With r2SCAN+SOC, we obtain for the (100) surface of AuCu2Zn (I4/mmm) (3.8 Å film) (remark: doubtful: the k-mesh, or the interpolation on it, may be too coarse) an electronic density of states near the Fermi level (within about 0.2 eV) of 0.427 states/eV per atom.

Calculations on Cs4BeP2 (R-3m) with PBE0+SOC yield an isotropic shear modulus μ (Hill approximation) of 6.76 GPa, a VRH Young's modulus of 17.60 GPa, a stiffness matrix element C11 of 24.86 GPa, a stiffness matrix element C12 of 12.05 GPa, a stiffness matrix element C13 of 6.11 GPa and a stiffness matrix element C33 of 34.74 GPa.

Calculations on Sb substituting for S (site 7 of 10) in HfZr3NbS10 (P3m1) (1 in 30) with PET-OMat-S (machine-learned potential) (remark: doubtful: it includes the strain energy of another functional's geometry) yield an energy of substitution of 3.2 eV.

Calculations on Bi incorporated on the Si sublattice (site 5 of 6) in Ti3VSi8 (C2) (on 1 of 24 sublattice sites) with DFT-r2SCAN yield a lattice parameter a of 3.520 Å, a lattice parameter b of 13.60 Å, a lattice parameter c of 7.168 Å, a mean dopant–neighbour distance over the 8 closest atoms of 2.757 Å and a ΔV/V (per-atom volumes) of 3.562 %.

With HISS, we obtain for Bi incorporated on the Mo sublattice in MoP (molybdenum monophosphide) (P3m1) (on 1 of 18 sublattice sites) an electronic density of states near the Fermi level (within about 0.4 eV) of 0.268 states/eV per atom.

When bulk CaAuIn2 (Cmcm) is measured, the band gap is 0 eV (metallic, no gap). Calculations on the (010) CaAuIn2 surface (Cmcm) (film thickness 10.8 Å) with HISS+SOC yield a calculated band gap of 0.0 eV.

With DFT-r2SCAN, we obtain for the (010) Lu3Ru2Ge3 surface (Cmcm) (film thickness 10.5 Å) a workfunction of 3.2 eV.

With DFT-r2SCAN, we obtain for I substituting for Se (next to 2 Ca and 4 La) in CaLa3Se4 (Cmmm) (1 in 16) a lattice parameter a of 8.659 Å, a lattice parameter b of 12.19 Å, a lattice parameter c of 4.279 Å, a mean dopant–neighbour distance over the 6 closest atoms of 3.213 Å and a ΔV/V (per-atom volumes) of 1.151 %.

With DFT-PBEsol, we obtain for YCuBC (P4/nmm) a stiffness matrix element C33 of 267.4 GPa, a stiffness matrix element C44 of 74.43 GPa, a Poisson's ratio from the Hill-averaged bulk and shear moduli of 0.255, a polycrystalline longitudinal sound velocity of 6.685 km s⁻¹, a S-wave velocity of the polycrystalline material of 3.835 km s⁻¹ and a Debye temperature derived from elastic moduli of 550.2 K.

Calculations on Hf3Ir5B2 (P4/mbm) with optB88-vdW yield an electronic density of states near the Fermi level (within about 0.4 eV) of 0.317 states/eV per atom.

Calculations on the (100) surface of SrAu2SiSe4 (I222) (9.8 Å film) with PBEsol+D3 (remark: doubtful: it includes the strain energy of another functional's geometry) yield a surface energy σ of 0.8 J/m^2.

With DFT-PBEsol, we obtain for the (110) K2NiO2 surface (I4/mmm) (film thickness 8.3 Å) a magnetization M of 0.4 Bohr magnetons per atom.

With DFT-r2SCAN, we obtain for a neutral vacancy on the Se sublattice in Y4Se3S (Pm-3m) (32 atoms per supercell) an average outward displacement of the defect's nearest neighbors of -0.131 Å and a max. displacement of host atoms of 0.147 Å.

Calculations on the (10-10) Nb4V2Mo3 surface (P-3m1) (film thickness 15.5 Å) with DFT-HSE06 yield an electronic density of states near the Fermi level (within about 0.2 eV) of 0.808 states/eV per atom.

With DFT-HSE06, we obtain for a neutral Au-on-Ag antisite in AuAg2Sn (P4/mmm) (32-atom cell) an electronic density of states near the Fermi level (within about 0.4 eV) of 0.258 states/eV per atom.

Calculations on FrAgS (Cmcm) with DFT-HSE06 yield a calculated width of the largest electronic gap close to EF of 2.660 eV and a calculated energy gap between occupied and unoccupied states of 2.660 eV.

With DFT-HSE06, we obtain for a thin (110)-oriented layer of Ir2ZnAl (about 13 Å thick, with cobalt in place of the outermost iridium) a calculated band gap of 0.0 eV.

With DFT-r2SCAN, we obtain for Cd incorporated on the Au sublattice (next to 3 Au) in La2Au3Cu (Pmm2) (on 1 of 12 sublattice sites) an electronic density of states near the Fermi level (within about 0.4 eV) of 0.675 states/eV per atom.

Calculations on Ge incorporated on the In sublattice in In2Al3P5 (C2) (on 1 of 6 sublattice sites) with r2SCAN+D3(BJ) yield a net spin magnetic moment per cell of 1 μB and a largest atomic spin magnetic moment of 0.142 μB.

Calculations on MoPt4 (I4/m) with DFT-PBEsol yield an electronic density of states near the Fermi level (within about 0.4 eV) of 0.884 states/eV per atom.

With r2SCAN+rVV10, we obtain for the (11-20) hexagonal perovskite barium nickel trioxide surface (film thickness 5.6 Å) an EA of 3.3 eV.

With AM05, we obtain for SrMg2Sn4 (P-1) an electronic density of states near the Fermi level (within about 0.4 eV) of 0.401 states/eV per atom.

Calculations on SnGeSi4N8 (Pm) with DFT-PBEsol yield a density of 4.217 g/cm³, a ⟨dNN⟩ of 1.761 Å, a lattice parameter a of 7.827 Å, a lattice parameter b of 3.014 Å, a lattice parameter c of 7.960 Å and a lattice angle β of the conventional cell of 119.3 °.

Calculations on Sc5Fe2Cu (Fmmm) with DFT-r2SCAN yield a lattice parameter a of 9.493 Å, a lattice parameter b of 9.504 Å and a lattice parameter c of 13.24 Å.